HSE06 gives Sn4As3Se [Cmmm] a calculated band gap of 0.00 eV. r2SCAN predicts that Cu3NiAl6 [Amm2, orthorhombic] has a density of states within about 0.4 eV of the Fermi level of 0.359 states/eV per atom. HISS gives a (010) slab of La2Mn2CGe2 [C2/m, monoclinic] (slab thickness = 4.1 Å) a density of states within about 0.2 eV of the Fermi level of 0.456 states/eV per atom, a spin polarisation near the Fermi level of 31.61 % and a largest spin moment on one atom of 3.420 μB. PBEsol predicts that a substitutional As impurity at the Se site in ordered SnSe0.25Te0.75 [Cmmm, orthorhombic] (1 out of 4) (remark: doubtful) has a substitution energy of 0.85 eV. MACE-MPA-0+D3(BJ) (machine-learned potential) gives a neutral Ga-on-In antisite defect (site 1 of 4) in In2GaPAs2 [P3m1, trigonal] (supercell size: 48 atoms, reference: pure elements) a formation energy of -0.28 eV. evGW0@r²SCAN gives AgAl5Se8 [P-42m, tetragonal] a calculated band gap of 2.70 eV. PBEsol gives a neutral Ba vacancy (14-fold site) in Ba4CaAl5Sn [P-6m2, hexagonal] (supercell size: 33 atoms, reference: pure elements) a formation energy of 1.92 eV. r2SCAN gives LaNi2In [R-3m, rhombohedral] a volume of 20.1 Å³ per atom. r2SCAN predicts that a substitutional Se impurity at the Cd site in stannite-type Cu2CdSnTe4 (1 out of 4) has a lattice constant a of 6.276 Å, a lattice constant c of 12.36 Å, a mean distance from the doped site to its 4 nearest neighbours of 3.008 Å and a change in volume per atom of 0.556 %. HISS+SOC predicts that a (11-20) slab of SrCuP [P-6m2, hexagonal] (slab thickness = 10.1 Å) has a calculated smallest direct gap of 0.991 eV. PBEsol predicts that HfCu4Zn4 [I4/mmm, tetragonal] has a volume of 13.6 Å³ per atom. PBEsol gives a neutral Te vacancy in a sheet of InSiTe3 (supercell size: 30 atoms, reference: pure elements) a formation energy of 1.34 eV. HSE06 gives Ti2O3 (titanium sesquioxide) [Immm, orthorhombic] (remark: doubtful: it relaxed to a cell whose proportions differ from the given one's by over 8%) a density of states within about 0.4 eV of the Fermi level of 0.065 states/eV per atom. TM gives a neutral Hf vacancy in Hf2AlN [R-3m, rhombohedral] (28-atom supercell) a density of states within about 0.4 eV of the Fermi level of 0.337 states/eV per atom. PBEsol gives a slab cut parallel to the (101) plane of Sc5Cu4Al (t_film ≈ 13 Å, surface ∥ parent {510}_cubic, outermost Cu → Au) a net magnetic moment of 0.00 μB per atom. HSE03 predicts that Mn6Al11Tl [P-1, triclinic] (distant pair) (remark: not the ground state) has a density of states within about 0.4 eV of the Fermi level of 0.431 states/eV per atom, a spin polarisation near the Fermi level of -25.40 %, a net spin moment of the cell of 38.06 μB and a largest spin moment on one atom of 3.714 μB. r2SCAN gives a neutral Mn-on-Si antisite defect (4-fold site) in LaYMn4Si4 [P4/mmm, tetragonal] (30-atom supercell) (remark: doubtful) a mean outward shift of the defect site's first shell of neighbours of 0.020 Å and a largest shift of a host atom of 0.062 Å. rigid-ion Morse (force field) gives zircon (ZrSiO4) a bulk modulus of 255 GPa. As measured, it has a bulk modulus of 227.9 GPa (zircon, single crystal, 298 K, adiabatic, nonmetamict). BLYP gives a substitutional Os impurity at the Fe site (next to 8 Fe) in D03 Fe3Ga [Fm-3m, cubic] (1 out of 24) (remark: doubtful: it includes the strain energy of another functional's geometry) a substitution energy of 0.93 eV. r2SCAN gives Rh5Pt [P4/mmm, tetragonal] a volume of 14.0 Å³ per atom. PBEsol predicts that LiGaMn2O6 [R3] has a formation energy of -1.83 eV per atom. PBEsol gives a neutral Mg-on-Al antisite defect in Mg3RhAl3Si2 [P31m, trigonal] (supercell size: 54 atoms, reference: pure elements) a formation energy of 0.60 eV. rVV10 gives AlGaSn2Te2 [P2/m, monoclinic] a mean distance from Ga to its 4 nearest neighbours of 2.782 Å and a mean distance from Al to its 4 nearest neighbours of 2.739 Å. LDA predicts that Ti substituting for Sn in chalcopyrite ZnSnAs2 [I-42d] (25% Ti) has a calculated widest gap near the Fermi level of 0.505 eV and a calculated gap between filled and empty levels of 0.505 eV. When undoped ZnSnAs2 (I-42d) is measured, the band gap is 0.75 eV. N12-SX predicts that a (001) slab of LaTaO4 (lanthanum tantalate) [I4_1/a, tetragonal] (slab thickness = 5.7 Å) has a calculated band gap of 6.14 eV. HSE06 predicts that Nb6VPt [I4/mmm, tetragonal] has a density of states within about 0.4 eV of the Fermi level of 0.684 states/eV per atom. BEEF-vdW gives a slab cut parallel to the (001) plane of TiPtAu (roughly 8 angstroms thick, using the ordered phase's crystallographic axes) a density of states within about 0.2 eV of the Fermi level of 0.936 states/eV per atom. OFR2 gives a slab cut parallel to the (110) plane of W2PtPd3 (around 9 Å in thickness, indices relative to the ordered structure's axes, outermost Pd exchanged for Ag) a density of states within about 0.2 eV of the Fermi level of 0.589 states/eV per atom. PBEsol predicts that a (100) slab of MoCoNi2 [I4/mmm, tetragonal] (slab thickness = 5.2 Å) has a calculated band gap of 0.00 eV. HISS gives a (11-20) slab of InAlSbAs [P3m1, trigonal] (slab thickness = 17.3 Å) an ionization potential of 5.43 eV. LDA predicts that a neutral Y self-interstitial in YPd2Si [P6_3/mmc, hexagonal] (32-atom supercell) has a density of states within about 0.4 eV of the Fermi level of 0.533 states/eV per atom. CAM-B3LYP predicts that a substitutional Pb impurity at the Li site (site 2 of 2) in Li2CaHfF8 [I-4, tetragonal] (1 out of 4) has a calculated widest gap near the Fermi level of 5.487 eV, a calculated gap between filled and empty levels of 4.304 eV, a net spin moment of the cell of 1 μB and a largest spin moment on one atom of 0.352 μB.